{"compound": "orthorhombic mercury(II) bromide iodide", "space_group": "Cmc2₁", "method": "r2SCAN+D4", "volumetric mass density [g/cm^3]": 6.07, "E_hull (compound itself excluded from the hull) [meV/atom]": 5}
{"compound": "L21 Ni₂NbAl", "method": "r2SCAN", "formation energy from the elements [eV/atom]": -0.45}
{"compound": "trigonal Gd₃IrAuIn", "space_group": "P3m1", "method": "r2SCAN", "volumetric mass density [g/cm^3]": 11.48, "crystal binding energy relative to isolated atoms [eV/atom]": 4.87, "N(E_F) [per eV per atom]": 0.48}
{"compound": "hexagonal Pd₇Ga", "space_group": "P6̄m2", "method": "PBE", "formation energy from the elements [eV/atom]": -0.22}
{"compound": "tetragonal Si₂O₃(SO₄)", "space_group": "P4₁2₁2", "method": "HSE06", "theoretical bandgap energy [eV]": 7.44}
{"compound": "trigonal Rb₂CuInCl₆", "space_group": "P3̄m1", "method": "r2SCAN+rVV10", "formation energy from the elements [eV/atom]": -1.65}
{"compound": "CoCrO3(PO4)", "space_group": "P21", "system": "element: Li", "method": "r2SCAN+U", "average binding energy E_b of Li inserted into the lattice voids [eV]": 4.77, "average open-circuit voltage (OCV) for Li insertion [V]": 4.77, "volume expansion upon Li insertion [%]": 3.1, "lithium uptake in atoms per formula unit": 1, "decomposition energy after filling with lithium (negative if stable) [meV/atom]": 13}
{"compound": "K4ZrTe4", "space_group": "P-421c", "method": "PBE", "volumetric mass density [g/cm^3]": 3.19, "E_hull (compound itself excluded from the hull) [meV/atom]": 2, "crystal binding energy relative to isolated atoms [eV/atom]": 3.18}
{"compound": "tetragonal HfCoBC", "space_group": "P4/nmm", "method": "r2SCAN", "volumetric mass density [g/cm^3]": 10.48, "E_hull (compound itself excluded from the hull) [meV/atom]": 58, "crystal binding energy relative to isolated atoms [eV/atom]": 6.85, "N(E_F) [per eV per atom]": 0.23}
{"compound": "trigonal germanium arsenide", "space_group": "P3m1", "method": "LDA", "R(58.4 nm) from TDDFT [%]": 4.2, "R(30.4 nm) from TDDFT [%]": 0.12, "TDDFT absorption depth at 58.4 nm [nm]": 65.5, "TDDFT absorption depth at 30.4 nm [nm]": 63.7}
{"compound": "cubic Cs₂PbHgCl₆", "space_group": "Fm3̄m", "method": "r2SCAN+rVV10", "elastic shear modulus [GPa]": 10, "elastic modulus (E) [GPa]": 28}
{"compound": "tetragonal BaMn₃O₄", "space_group": "I4̄2m", "method": "r2SCAN+U", "net magnetization after relaxing the spin orientations [T]": 0.16, "ΔE = E(FM) − E(lowest order, noncollinear included) [meV per magnetic atom]": 102}
{"compound": "KLi2CuO2", "space_group": "I4mm", "method": "r2SCAN", "formation energy from the elements [eV/atom]": -1.42}
{"compound": "Sc2InCl2F5", "space_group": "Amm2", "method": "r2SCAN+rVV10", "formation energy from the elements [eV/atom]": -3.36}
{"compound": "monoclinic Co₂Al₃F₁₅", "space_group": "P2", "method": "r2SCAN+U", "maximum on-site magnetic moment [μ_B]": 3.12, "volume magnetization μ_0M [T]": 0.00, "energy change from FM to the most stable non-FM ordering [meV per magnetic atom]": -142}
{"compound": "tetragonal Tl₅Se₂Cl", "space_group": "I4/mcm", "method": "HSE06", "theoretical bandgap energy [eV]": 0.35}
{"compound": "hexagonal NaAuTe", "space_group": "P6₃/mmc", "method": "PBE", "V/N [Å^3/atom]": 27.8, "expt.": "volume 25.54 Å³/atom (diffraction)"}
{"compound": "orthorhombic LiCa₂CoN₂", "space_group": "Pmmm", "method": "r2SCAN", "total magnetic moment per atom [Bohr magnetons per atom]": 0.00}
{"compound": "monoclinic K₂Ta₃Se₉", "space_group": "Cm", "system": "spin polarisation off", "method": "r2SCAN", "V/N [Å^3/atom]": 28.8}
{"compound": "hexagonal TlYS₂", "space_group": "P6₃/mmc", "method": "r2SCAN", "total magnetic moment per atom [Bohr magnetons per atom]": 0.00}
{"compound": "hexagonal LuYAu₂Si₂", "space_group": "P6̄m2", "method": "r2SCAN", "B_0 [GPa]": 106}
{"compound": "orthorhombic PbRuO₃", "space_group": "Imma", "method": "r2SCAN", "maximum on-site magnetic moment [μ_B]": 1.09, "volume magnetization μ_0M [T]": 0.37, "abs(P(E_F)) [%]": 83, "energy change from FM to the most stable non-FM ordering [meV per magnetic atom]": 17}
{"compound": "orthorhombic Rb₂Mn₃Se₄", "space_group": "C222", "method": "r2SCAN", "total magnetic moment per atom [Bohr magnetons per atom]": 0.56}
{"compound": "monoclinic CuFeCl₄", "space_group": "C2/c", "method": "r2SCAN+U", "volumetric mass density [g/cm^3]": 3.31, "E_hull (compound itself excluded from the hull) [meV/atom]": 22}